First-principles data

compound & symmetry & case & functional & remark & result & experimental value \\
\hline
tetragonal Al₃As₂Sb & I-4m2 & - & PET-MAD-S 1.6 (machine-learned potential) & - & volume 25.0 Å³ per atom & - \\
orthorhombic Al₂B₄N₅As & Amm2 & - & rev-vdW-DF2 & - & density 3.001 g/cm³; mean distance to the nearest neighbour 1.568 Å; lattice constant a 6.334 Å; lattice constant b 2.654 Å; lattice constant c 15.94 Å; mean distance from the As site to its first shell of neighbours 1.882 Å & - \\
orthorhombic Sr₄Ni₆WO₁₆ & Fmm2 & - & PBE+U & - & net moment 0.00 μB per atom & - \\
rhombohedral GeGa₂Te₄ & R-3m & - & LDA & - & bulk modulus 40 GPa & - \\
orthorhombic LaCoGa₄ & Pmma & - & PBE & - & energy of formation -0.49 eV per atom & - \\
orthorhombic CsCdI₂Br & Pmmm & - & PBEsol & without LO-TO splitting & top optical phonon 160 cm⁻¹ & - \\
2H-SnS₂ & - & - & GW (G0W0 from PBE) & - & calculated band gap 1.92 eV & band gap 2.34 eV (indirect absorption edge at 5-300 K) \\
24R-SiC & - & under biaxial strain of -1.5% in the (0001) plane & PBEsol & - & strain normal to the (0001) plane 0.328 % & - \\
B1 TiC & - & P = 3 GPa & revTPSS & - & volume 10.0 Å³ per atom & TiC (Fm-3m) at ambient pressure: volume 10.13 Å³/atom (diffraction) \\
orthorhombic Al₃P₂As & Imm2 & in the Ga₃P₂As lattice & MACE-MPA-0 (machine-learned potential) & - & shear modulus (Hill average) 42.66 GPa; Young's modulus (Hill average) 110.4 GPa; Poisson's ratio (Hill average) 0.294; longitudinal speed of sound in a polycrystal 7.264 km/s; transverse speed of sound in a polycrystal 3.922 km/s; elastic Debye temperature 467.0 K & - \\
hexagonal Pd₆GeSi₂ & P-62m & - & LDA & - & calculated band gap 0.00 eV & - \\
cubic AgCuNiSn & F-43m & - & LDA (VWN) & - & density of states within about 0.2 eV of the Fermi level 0.458 states/eV per atom; mean Fermi velocity 7.106 10⁵ m/s & - \\